First-principles data

MgCaS2 in R-3m by PBEsol+D3 => calculated lowest direct band-gap energy E_dir 3.659 eV
Zr2RuSi2 in Immm, -1% uniaxial deformation along [001] by r2SCAN+SOC => DOS near EF (about ±0.2 eV) 0.518 states/eV per atom, strain energy Es 1.512 meV atom⁻¹, σ (uniaxial, tension positive) -2.929 GPa
Hg2Zn3S3Se2 in R3m by PET-OMat-S (machine-learned potential) => E_f -0.5 eV atom⁻¹
AlSiTe3 in C2/m, (001) plane strained biaxially by +0.5% by r2SCAN0 => calculated lowest direct band-gap energy E_dir 2.645 eV
HfV3Ga2N2 in P3m1 by DFT (PBEsol) => E_f -0.9 eV atom⁻¹
Cd2Zn2Se3Te in C2 by DFT-LDA => cell volume per atom 26 Å^3/atom
Sr2MnWO6 in I4/m by EV93 (remark: not the ground state) => maximum spin magnetic moment on a single atom 4.424 Bohr magnetons; vs lab value: Sr2MnWO6 (P21/c): ordered moment = 4.54 μB (for Mn, 2.4 K, neutron powder diffraction)
HfZr5Rh4Cu2 in I4mm, +4.5% biaxial strain in the (110) plane, other dimensions held by hybrid DFT (HSE06) => calculated bandgap 0.0 eV
Gd3YO4F4 in Cm by SevenNet-0 (machine-learned potential) => E_f -3.8 eV atom⁻¹
Co4AlIn2Ge in Pmmm, (001) plane strained biaxially by +4.5% by r2SCAN+rVV10 => cell volume per atom 14 Å^3/atom
TaTi3Si2Ge2 in Pmmm by hybrid DFT (HSE06) => DOS near EF (about ±0.2 eV) 0.448 states/eV per atom
NbRuIrCo in Pmmm, (001) plane strained biaxially by -0.8% by MACE-MPA-0 (machine-learned potential) (remark: without LO-TO splitting) => ω_max(Γ) 205 cm^-1
AgCu2SbSe4 in I-42m by PET-MAD-S 1.6 (machine-learned potential) (remark: without LO-TO splitting) => ω_max(Γ) 208 cm^-1
8H-SiC, at a pressure of 2 GPa by DFT (PBEsol) (remark: without LO-TO splitting) => ω_max(Γ) 952 cm^-1; vs lab value: SiC (3C (zinc blende), F-43m) at ambient pressure: highest zone-centre phonon = 797.5 cm⁻¹ (292 K, FTIR reflectance)
MoAu3 in R-3m, same cell size and shape as MoPd3 by LDA+SOC => DOS near EF (about ±0.2 eV) 0.604 states/eV per atom
TiCu3 in P4/mmm by BEEF-vdW => E_f 0.0 eV atom⁻¹
Mg4TaNbN6 in Cm, +2.4% biaxial strain in (100), no Poisson relaxation by hybrid DFT (HSE06) => calculated bandgap 3.8 eV
AlP in P42/mnm, +1% biaxial strain in the (100) plane by rSCAN => strain energy Es 1.832 meV atom⁻¹, average of the two in-plane principal stresses (tension taken as positive) 1.381 GPa
K2MgGeSe2S2 in C2 by DFT (r2SCAN) => static dielectric constant 8
InSn in P4/mmm, uniaxial ε_[100] = +2%, ε⊥ = 0 by SevenNet-0 (machine-learned potential) => lowest optical phonon frequency at Γ (imaginary shown as negative) 15.89 cm^-1
Ti2InS in R3m by r2SCAN+SOC => E_f -0.9 eV atom⁻¹
Sr2PdO4 in Cmmm by DFT-LDA => conduction-band effective mass 1.49 m_e
Ti2WZn in Fm-3m by DFT (r2SCAN) => DOS near EF (about ±0.2 eV) 0.870 states/eV per atom, Fermi velocity averaged over the Fermi surface 3.261 10⁵ m/s, direction-averaged ωp 4.243 eV, (ρλ)_avg over directions 9.567 10⁻¹⁶ Ω m²
Z-phase NbCrN by LDA (VWN) => DOS near EF (about ±0.2 eV) 0.378 states/eV per atom
tetragonal SrC2 in I4/mmm, -1.2% biaxial strain in the (110) plane by DFT (r2SCAN) => strain energy Es 2.870 meV atom⁻¹, average of the two in-plane principal stresses (tension taken as positive) -1.989 GPa
GeZr4S3Se7 in P3m1, same cell size and shape as HfZr4S3Se7 by r2SCAN+D3(BJ) => lowest optical phonon frequency at Γ (imaginary shown as negative) 13.62 cm^-1
Ti5Cu in Cmmm by DFT (PBEsol) (remark: without LO-TO splitting) => ω_max(Γ) 257 cm^-1
MgHgSe2 in I-42d by MACE-MPA-0 (machine-learned potential) => cell volume per atom 29 Å^3/atom
In3BP4 in P-4m2 by DD-RSH-CAM => calculated bandgap 0.9 eV
Mg2Al3GaO8 in Cm by optPBE-vdW => E_f -2.9 eV atom⁻¹
Ba3SrTa2O9 in P-3m1, +2% biaxial strain in (0001), no Poisson relaxation by HSE12s => calculated bandgap 5.1 eV
AgCuAsO4 in I-4 by PBEsol+SOC => magnetic moment per atom 0.1 μ_B/atom